Cu1 Ga3 Y2 Zn4 (P-4m2), biaxial ε_∥ = -2%, (100) plane by SevenNet-0 (machine-learned potential) => cell volume per atom 18 Å³ per atom
MgLi2SiS2Se2 (Pm), Pm order with 58% unlike pairs by r²SCAN (remark: doubtful) => m_h* (harmonic average over directions) 1.349 mₑ
2H-strontium nickelate, under an applied pressure of 3 GPa by GGA-PBEsol => computed energy band gap 1.0 eV
Cu1 Ga1 U1 (P63/mmc) by GGA-PBEsol => formation energy -0.1 eV per atom
ordered Sn0.75Si0.25SSe (P2/m), biaxial ε_∥ = +1.5%, (100) plane by r2SCAN+D3(BJ) => m_h* (harmonic average over directions) 1.060 mₑ, E_strain 5.068 meV/atom, average in-plane stress (σ_xx + σ_yy)/2 (tensile > 0) 2.274 GPa
ilmenite-type LN (R-3), +2.25% axial strain in the [1-100] direction by GGA-PBEsol => cell volume per atom 11 Å³ per atom [lab value: unstrained LiNbO3 (R-3): volume = 11.26 Å³/atom (diffraction)]
Co5 Ga2 Mn1 (I4/mmm) by r²SCAN (remark: doubtful: it includes the strain energy of another functional's geometry) => formation energy -0.2 eV per atom
Cu3SbSe4 (Pmm2) by GGA-PBEsol => DOS within ~0.4 eV of E_F 0.516 states/eV per atom, energy per atom referenced to the I-42m atomic arrangement 52.53 meV/atom
Fe1 Mn1 Ni4 Pt2 (Pmm2), biaxial ε_∥ = -1.6%, (001) plane by BEEF-vdW => computed energy band gap 0.0 eV
Ta1 V5 (P-3m1) by PET-OMat-S (machine-learned potential) => bulk modulus K 166 GPa
O2 Pb1 Sr1 (P-3m1) by HSE => computed smallest direct gap 1.618 eV
As5 B6 Sb1 (Cm), (001) in-plane biaxial strain of +2%, no out-of-plane cell relaxation by HSE => computed energy band gap 1.4 eV
C8H10N2 (P21/c) by r2SCAN+rVV10 (remark: doubtful: the result may have an error that comes from the set-up or the analysis) => electron effective mass m* 1.61 mₑ
B4 Fe3 Mn1 (Cm) by r²SCAN => crystallographic density D_x 6.752 g/cc, average nearest-neighbor distance ⟨d_NN⟩ 1.968 angstrom
Al5 As2 In1 N1 P3 (Pm) by SOGGA11 (remark: without LO-TO splitting) => highest-frequency Γ mode without LO–TO splitting 538 cm-1
Ag2 Se3 Si1 (Cc) by r²SCAN => electron effective mass m* 0.23 mₑ
Au1 Cu5 (P-62m) by r²SCAN => bulk modulus K 159 GPa
Br2 Cu1 Fe1 I2 (C2) by HSE => max. atomic spin moment m_s 3.931 Bohr magnetons
Ru3Co4Ga (P4/mmm) by GGA-PBEsol => cell volume per atom 12 Å³ per atom
SnPb2STe2 (C2/c) by HSE => energy per atom referenced to the Imm2 atomic arrangement 1.889 meV/atom
rock-salt YN (Fm-3m), -0.8% biaxial strain in the (110) plane by LDA (remark: without LO-TO splitting) => highest-frequency Γ mode without LO–TO splitting 223 cm-1
As1 Cr1 S2 (C2/m), lattice parameters set to CrSbS2 values by r²SCAN => DOS within ~0.4 eV of E_F 0.279 states/eV per atom, max. atomic spin moment m_s 2.869 Bohr magnetons
β′-CuZn by PET-OMAD-S (machine-learned potential) => cell volume per atom 12 Å³ per atom [lab value: volume = 12.77 Å³/atom (diffraction)]
ordered Hg0.25Zn0.75S0.5Se0.5 (R3m), biaxial ε_∥ = +1%, (0001) plane by HSE => a-axis length 4.036 angstrom, lattice parameter c 39.52 angstrom, crystallographic density D_x 5.530 g/cc, average nearest-neighbor distance ⟨d_NN⟩ 2.420 angstrom, minimum first-shell coordination distance d_min of S 2.344 angstrom, longest S bond length in the first coordination shell 2.432 angstrom